First-principles data

tetragonal Pb2TiSnO6 in P4/mmm by DFT-PBE → bulk elastic modulus 159 GPa
cubic CoTi in Pm-3m, keeping the CoFe lattice by EAM (force field) → bulk elastic modulus 349 GPa; vs experiment: unstrained CoTi (Pm-3m): bulk modulus = 154 GPa
rhombohedral Ga2Al3N4As in R3m by PET-OMAD-S (machine-learned potential) → bulk elastic modulus 142 GPa
cubic LiOsPb2O6 in Fm-3m by MACE-MPA-0 (machine-learned potential) → bulk elastic modulus 76 GPa
monoclinic ordered Mg0.25Hg0.75S in Pm by MACE-MPA-0 (machine-learned potential) → bulk elastic modulus 49 GPa
tetragonal Zr4CP4 in I4/mmm by PET-OMAD-S (machine-learned potential) (remark: doubtful: the cell is unstable against strain in DFT) → bulk elastic modulus 90 GPa
monoclinic Ge3SSeTe in Cm by PET-MAD-S 1.6 (machine-learned potential) → bulk elastic modulus 28 GPa
KLaSn2O6 in P4/mmm by DFT-PBEsol → bulk elastic modulus 157 GPa
InLiO in P4/mmm by DFT-PBE → bulk elastic modulus 67 GPa
hexagonal-diamond Ge in P63/mmc, started as lonsdaleite by DFT-PBE → bulk elastic modulus 60 GPa; vs experiment: Ge (phase not stated): bulk modulus = 76.8 GPa (single crystal, 73 K, from single-crystal stiffnesses)
monoclinic LuGaO3 in Cm by SevenNet-0 (machine-learned potential) → bulk elastic modulus 48 GPa
cubic MoTi2Al in Fm-3m by EAM (force field) → bulk elastic modulus 117 GPa